r²SCAN+SOC run on ScAuAgGa(110) surface (No. 216), 4.6 Å film finished: theoretical Eg = 0.00 eV
HSE06 run on Sc₄AsS₃(100) surface (No. 139), 10.4 Å film finished: theoretical Eg = 0.00 eV
HSE06 run on Ba3Sr3Mg2 (Immm), (100) surface, 8.9 Å film finished: theoretical Eg = 0.00 eV
r²SCAN+D3(BJ)-ATM run on Sr₂PdIn₂Sn₄ (No. 139) finished: theoretical Eg = 0.00 eV
HSE06 run on LaO₂(010) surface (No. 38), 3.7 Å film finished: theoretical Eg = 3.74 eV
HSE06 run on La₅Ag₄(010) surface (No. 12), 4.0 Å film finished: theoretical Eg = 0.00 eV
HISS run on PtSi₂ (No. 58) finished: theoretical Eg = 0.00 eV
r²SCAN run on Sr₆MgAg(100) surface (No. 139), 5.7 Å film finished: theoretical Eg = 0.00 eV
HSE06 run on Sc₃RhGaAl₂Sn₂(010) surface (No. 38), 12.0 Å film finished: theoretical Eg = 0.00 eV
PBEsol run on Pb5Se2Te3 (R-3m), (11-20) surface, 4.5 Å film finished: theoretical Eg = 1.19 eV
HSE12s run on PbFCl-type HoSF finished: theoretical Eg = 2.09 eV
mBEEF run on Ag7AuAl6 (Amm2) finished: theoretical Eg = 0.00 eV
HSE12s run on AlB₂PAs₂(100) surface (No. 44), 8.8 Å film finished: theoretical Eg = 1.30 eV
HSE06 run on MgScZr(110) surface (No. 107), 11.3 Å film finished: theoretical Eg = 0.00 eV
HSE06 run on ordered In₀.₅Ga₀.₅Cl₃, two-dimensional (2D) nanosheet finished: theoretical Eg = 5.46 eV
r²SCAN run on In4Al2P3SbAs2 (R3) finished: theoretical Eg = 0.71 eV
r²SCAN+rVV10 run on TiAuAl(110) surface (No. 107), 6.2 Å film finished: theoretical Eg = 0.00 eV
N12 run on Zr₂Ni₃ (No. 64) finished: theoretical Eg = 0.00 eV
PBEsol+D3(BJ) run on CsNaZnS₂, thin film exposing the (001) face, about 8 Å thick (on the ordered crystal's own axes), with Te for the outermost S finished: theoretical Eg = 1.88 eV
HSE06 run on GaAl₂B₂N₅(010) surface (No. 44), 21.4 Å film finished: theoretical Eg = 3.14 eV
HSE06 run on SrAuP(11-20) surface (No. 194), 8.6 Å film finished: theoretical Eg = 1.00 eV
HSE06 run on La3Pd3Ge (Imm2), (010) surface, 6.5 Å film finished: theoretical Eg = 0.00 eV
HSE06 run on CrB-type NbB (Cmcm), (100) surface, 9.8 Å film finished: theoretical Eg = 0.00 eV [expt.: bulk NbB (Cmcm): band gap 0 eV (a metal, no gap)]
PBEsol run on ZrTi₄Ir(010) surface (No. 12), 9.0 Å film finished: theoretical Eg = 0.00 eV
LDA run on NiSe, (0001) film, about 8 Å thick, with Te for the outermost Se finished: theoretical Eg = 0.00 eV
LDA run on Pb₃SeTe₂(100) surface (No. 59), 8.9 Å film finished: theoretical Eg = 0.89 eV
HSE06 run on rhombohedral HoOF(10-11) surface, 6.4 Å film (remark: doubtful) finished: theoretical Eg = 6.06 eV
PBEsol run on Cu₈Al₃(100) surface (No. 12), 8.0 Å film finished: theoretical Eg = 0.00 eV
GAM run on Pb5SSe2Te2 (I4mm) finished: theoretical Eg = 0.68 eV
HSE06 run on Pb4SnSe4Te (Cm) finished: theoretical Eg = 0.62 eV [expt.: Pb4SnSe4Te (alloy, Fm-3m): band gap 0.14 eV (300 K, handbook value)]
HSE06@PBE run on AgP₂BiSe₆ (No. 148) finished: theoretical Eg = 2.02 eV [expt.: band gap 1.4 eV (powder, 295 K, diffuse reflectance)]
HSE06 run on Sc₂N(11-20) surface (No. 166), 4.8 Å film finished: theoretical Eg = 0.00 eV